DFT results

Ga₂In₂NSb₃ (P3m1) by r²SCAN → calculated Eg 0.00 eV
TaTi2Cr4Mo (Pmmm) by GGA-PBEsol → calculated Eg 0.00 eV
Sn3O4 (P21/c), -1.5% uniaxial strain along [001] by B3LYP → calculated Eg 3.11 eV; vs observed: Sn3O4 (P21/c): band gap = 2.46 eV (powder, nanostructure, UV-vis diffuse reflectance)
intermetallic MnFeCo₃Ni₃ (P4mm) by SCAN → calculated Eg 0.00 eV
CaMnO3 (Pm-3m) by PBEsol+SOC (remark: not the ground state) → calculated Eg 0.00 eV; vs observed: CaMnO3 (Pnma): band gap = 1.55 eV (onset of optical conductivity)
barium niobium oxide (BaNb₂O₆) (Pmma), +1.2% biaxial strain in the (001) plane by HSE → calculated Eg 3.18 eV; vs observed: unstrained BaNb2O6 (C2221): band gap = 3.77 eV (powder, diffuse reflectance)
B2 LaIn by rVV10 → calculated Eg 0.00 eV
ZrSPo (Pnma), +2% uniaxial strain along [100] by r²SCAN+D3(BJ) → calculated Eg 0.00 eV
lanthanum gold silicide (La₃Au₂Si₄) (C2/m) by vdW-DF-cx → calculated Eg 0.00 eV
MnF3 (C2/c), spins up-up-down-down by HSE → calculated Eg 1.48 eV
TlSe-type InGaTe2 (I4/mcm), -1% biaxial strain in the (100) plane by GGA-PBEsol → calculated Eg 0.00 eV
lithium molybdenum fluoride (Li₂MoF₆) (P312), -1.5% biaxial strain in the (0001) plane by HSE → calculated Eg 2.19 eV
SnGe₃Si₆ (Imm2) by GGA-PBEsol → calculated Eg 0.00 eV
yttrium zinc manganese oxide (Y₂ZnMnO₆) (C2/m), spins ferromagnetic by optB88-vdW → calculated Eg 1.60 eV
silver aluminum tin sulfide (AgAlSnS₄) (C2), on the lattice of AgAlGeS4 by rSCAN → calculated Eg 1.39 eV
titanium gallium carbide (Ti₃GaC) (Pm3̄m) by LDA → calculated Eg 0.00 eV
intermetallic VMn₈ (I4/mmm) by PBEsol+DMFT → calculated Eg 0.00 eV
potassium sodium yttrium chloride (K₂NaYCl₆) (R3̄), +1.5% biaxial strain in the (0001) plane by HSE → calculated Eg 6.61 eV
CuAl₂GeO₅ (P3m1) by PBEsol+DMFT → calculated Eg 0.00 eV
scheelite-type MoBaO₄ (I4₁/a), +3% biaxial strain in the (001) plane, other dimensions held by r²SCAN → calculated Eg 4.43 eV; vs observed: unstrained MoBaO4 (scheelite, I41/a): optical gap = 4.5 eV (powder, ball-milled 5 h at 500 rpm, crystallite size 24 nm, UV-Vis absorption)
PbSn2Te3 (P-3m1) by evGW@r²SCAN → calculated Eg 0.47 eV
CsUZrTe5 (Pmma), +2.25% shear strain between [001] and [010] by PBEsol+SOC → calculated Eg 0.00 eV
beta-PbO (Pbcm), at 3 GPa by LDA → calculated Eg 1.78 eV; vs observed: PbO (massicot (β), Pbcm) at ambient pressure: band gap = 2.8 eV (approximate value)
sodium calcium lanthanum bromide (NaCaLaBr₆) (P3), on the lattice of NaPbLaBr6 by AM05 → calculated Eg 3.14 eV